DFT results

compound & symmetry & case & functional & remark & result & observed \\
\hline
RuRhCo & Imm2 & - & DFT-PBE & - & electronic DOS in a window of about ±0.2 eV centered on the Fermi energy 1.242 states/eV per atom; average electron speed at the Fermi level 3.391 10⁵ m/s; near-E$_{F}$ spin polarization -18.74 %; maximum local spin moment 0.970 μB & - \\
NbMo2 & P-3m1 & - & DFT-PBEsol & - & electronic DOS in a window of about ±0.2 eV centered on the Fermi energy 0.536 states/eV per atom; average electron speed at the Fermi level 7.585 10⁵ m/s & - \\
trigonal Ni$_{3}$PdSi$_{2}$ & #164 & - & DFT-PBEsol & - & electronic DOS in a window of about ±0.2 eV centered on the Fermi energy 0.557 states/eV per atom & - \\
CuAl2 & I4/mmm & - & rev-vdW-DF2 & - & electronic DOS in a window of about ±0.2 eV centered on the Fermi energy 0.347 states/eV per atom; average electron speed at the Fermi level 11.53 10⁵ m/s & - \\
Ni4N & Pm-3m & +0.5% biaxial strain in the (110) plane & LDA (VWN) & - & electronic DOS in a window of about ±0.2 eV centered on the Fermi energy 1.585 states/eV per atom; near-E$_{F}$ spin polarization -39.75 %; maximum local spin moment 0.591 μB & - \\
tetragonal In$_{4}$CuAu & #97 & - & DFT-PBE & - & electronic DOS in a window of about ±0.2 eV centered on the Fermi energy 0.401 states/eV per atom & - \\
hexagonal MoSnSe$_{4}$ & #187 & - & rev-vdW-DF2 & - & electronic DOS in a window of about ±0.2 eV centered on the Fermi energy 0.329 states/eV per atom & - \\
orthorhombic Ti$_{3}$NbC$_{2}$Si$_{2}$ & #25 & biaxial ε$_{∥}$ = +1%, (010) plane & optB88-vdW & - & electronic DOS in a window of about ±0.2 eV centered on the Fermi energy 0.724 states/eV per atom; E$_{strained}$ − E$_{unstrained}$ 2.880 meV per atom; mean in-plane stress σ$_{∥}$ (positive = tensile) 2.932 GPa & - \\
trigonal BAlNP & #156 & - & LDA+SOC & - & electronic DOS in a window of about ±0.2 eV centered on the Fermi energy 0.270 states/eV per atom & - \\
cubic elemental iron & #225 & - & DFT-PBEsol & - & electronic DOS in a window of about ±0.2 eV centered on the Fermi energy 1.638 states/eV per atom; average electron speed at the Fermi level 3.777 10⁵ m/s; near-E$_{F}$ spin polarization -8.26 %; polycrystalline shear modulus in the Voigt-Reuss-Hill approximation 188.6 GPa; aggregate Young's modulus Y (VRH) 467.1 GPa; C11 451.8 GPa & Fe (Im-3m): Young's modulus = 207 GPa (annealed); Fe (α bcc, Im-3m): shear modulus = 82 GPa \\
trigonal copper dibromide & #164 & - & r²SCAN+rVV10 & - & electronic DOS in a window of about ±0.2 eV centered on the Fermi energy 0.996 states/eV per atom; average electron speed at the Fermi level 1.782 10⁵ m/s; near-E$_{F}$ spin polarization -99.69 %; maximum local spin moment 0.463 μB & CuBr2 (C2/m): ordered moment = 0.39 μB (for Cu, 1.8 K, neutron powder diffraction) \\
ScVGa2 & Pmmm & - & DFT (LDA) & - & electronic DOS in a window of about ±0.2 eV centered on the Fermi energy 0.715 states/eV per atom; average electron speed at the Fermi level 3.065 10⁵ m/s & - \\
orthorhombic Hg$_{2}$CoHf$_{3}$Y$_{3}$ & #38 & -0.8% uniaxial strain parallel to [010] & DFT-PBE & - & electronic DOS in a window of about ±0.2 eV centered on the Fermi energy 1.264 states/eV per atom & - \\
Pt2SnSi & Pmn21 & - & DFT (r2SCAN) & - & electronic DOS in a window of about ±0.2 eV centered on the Fermi energy 0.266 states/eV per atom & - \\
GaAlNSb & R3m & - & DFT-PBEsol & doubtful & electronic DOS in a window of about ±0.2 eV centered on the Fermi energy 0.346 states/eV per atom & - \\
orthorhombic MoIrO$_{5}$ & #38 & biaxial ε$_{∥}$ = +2.4%, (001) plane & DFT (LDA) & - & electronic DOS in a window of about ±0.2 eV centered on the Fermi energy 0.303 states/eV per atom; E$_{strained}$ − E$_{unstrained}$ 26.28 meV per atom; mean in-plane stress σ$_{∥}$ (positive = tensile) 12.98 GPa & - \\